Calculated properties

NbRu3B [Pm-3m]
functional: DFT-PBEsol
volume: 13.1 Å3/atom

Ba4SrTe5 [R-3m, No. 166]
functional: DFT-r2SCAN
volume: 42.7 Å3/atom

3R-molybdenum ditelluride
functional: r2SCAN+rVV10+SOC
volume: 25.8 Å3/atom
expt.: MoTe2 (P63/mmc): volume 24.96 Å³/atom (diffraction)

Sr2ScSbO6 [C2/m, No. 12]
functional: DFT-HSE06
volume: 13.0 Å3/atom

Mg4NbPN6 [Cm]
functional: DFT-PBEsol
volume: 12.0 Å3/atom

Sr2Au2ZnSi5 [Amm2, No. 38], uniaxially strained by -1% along [100]
functional: r2SCAN+SOC
volume: 19.6 Å3/atom

rock-salt gallium nitride [Fm-3m, No. 225], +3% (110) biaxial strain
functional: GFN1-xTB (tight binding)
volume: 11.4 Å3/atom
expt.: unstrained GaN (P63mc): volume 11.52 Å³/atom (diffraction)

Y6Hg2AlIn3 [I4mm, No. 107]
functional: DFT-r2SCAN
volume: 25.7 Å3/atom

Be4ZnSe5 [I-4m2, No. 119]
functional: DFT-PBEsol
volume: 17.9 Å3/atom

Mn2C [I4/mcm, No. 140]
functional: PET-OMat-S (machine-learned potential)
volume: 8.6 Å3/atom

YZn2Al2 [I4/mmm, No. 139]
functional: r2SCAN-L
volume: 18.0 Å3/atom

Li4NI [R-3m]
functional: DFT (LDA)
volume: 14.8 Å3/atom

ZrIrGe [P-6m2, No. 187]
functional: DFT-HSE06
volume: 16.5 Å3/atom

YAuSe2 [R-3m]
functional: DFT-PBEsol
volume: 29.5 Å3/atom

CdGa [P-6m2, No. 187]
functional: DFT-r2SCAN
volume: 20.8 Å3/atom

Hg2SnSiBi4 [I-4, No. 82]
functional: DFT-PBEsol
volume: 35.5 Å3/atom